* Sr2ZrMnO6 (P4/mmm): GGA-PBE (remark: not the ground state) V/N 13.1 Å3/atom
* niobium(III) nitride (NbN) (P63mc): AM05 V/N 13.1 Å3/atom [observed: NbN (Fm-3m): volume 10.50 Å³/atom (diffraction)]
* Cd3Au2Ni3 (Pmmm), under biaxial strain of +1.6% in the (001) plane: PET-OMAD-S (machine-learned potential) V/N 15.3 Å3/atom
* Mn2W3C (R32): GGA-PBE V/N 12.9 Å3/atom
* TaCu (C2/m), +1% biaxial strain in the (010) plane: MACE-MPA-0 (machine-learned potential) V/N 15.5 Å3/atom
* 24R-zinc monosulfide (R3m), under biaxial strain of +3% in the (11-20) plane: GGA-PBE V/N 21.0 Å3/atom [observed: unstrained ZnS (16-layer polytype, P63mc): volume 19.78 Å³/atom (diffraction)]
* ZnCd2MgS4 (Pmmm), 6 GPa: GGA-PBE V/N 17.9 Å3/atom
* Sn2HfS5Se (P3m1): r2SCAN+D3(BJ) V/N 23.3 Å3/atom
* MoNbTe4 (Pmma), 2 GPa: rVV10 V/N 26.0 Å3/atom
* Mo2W2Se3Te5 (P3m1): rev-vdW-DF2 V/N 23.5 Å3/atom
* aluminum orthoniobate (AlNbO4) (P-4m2), 20 GPa: CHGNet 0.3.0+D3(BJ) (machine-learned potential) V/N 9.1 Å3/atom
* Be2Cd2S3Te (P3m1): GGA-PBE V/N 22.1 Å3/atom
* Al5ScN6 (R3): SevenNet-l3i5+D3(BJ) (machine-learned potential) V/N 10.9 Å3/atom
* Sc2Ge2Te5 (P-3m1): rev-vdW-DF2 V/N 28.5 Å3/atom
* Co2Cu (P-3m1), +1.5% biaxial strain in the (0001) plane: GGA-PBEsol V/N 10.9 Å3/atom
* TiTa2N3 (P-6m2), 4 GPa: GGA-PBE V/N 10.5 Å3/atom
* LiBiO3 (R-3): PBE+D3 V/N 12.8 Å3/atom
* GaAgSSe (R3m): PBE+D3(BJ) V/N 21.8 Å3/atom
* SbTaS4 (P3m1): PBE+D3(BJ) V/N 20.8 Å3/atom
* fluorite-type barium dichloride, ε_[001] = -0.75%, uniaxial: PET-MAD-S 1.6 (machine-learned potential) V/N 32.8 Å3/atom [observed: unstrained BaCl2 (Fm-3m): volume 32.95 Å³/atom (diffraction)]
* Fe2MnPtB4 (Pm): GGA-PBEsol V/N 8.5 Å3/atom
* tetragonal potassium chlorostannate: MACE-MPA-0+D3(BJ) (machine-learned potential) V/N 27.4 Å3/atom [observed: volume 27.61 Å³/atom (diffraction)]
* GaSbSe2Te (R3m): LDA V/N 24.6 Å3/atom
* AlGa2PAs2 (C2): MACE-MPA-0 (machine-learned potential) V/N 22.6 Å3/atom